Computed values

GaInPd₂Ti₂ (P6̄m2, #187) by DFT (r2SCAN) -> phonon-limited resistivity at 300 K 45.2 μΩ cm
full-Heusler SnPd₂Sc, +3% uniaxial strain parallel to [001] by DFT-PBEsol -> phonon-limited resistivity at 300 K 53.9 μΩ cm; vs measured: unstrained SnPd2Sc (Fm-3m): resistivity 86.38 μΩ cm (polycrystal, 300 K, ac van der Pauw four-probe)